DFT results

## SiO2 (I-42d)
DFT-HSE06 results
computed least direct gap: 7.73 eV
measured: SiO2 (P42/mnm): optical gap 8.75 eV (single crystal, 290 K, optical absorption threshold)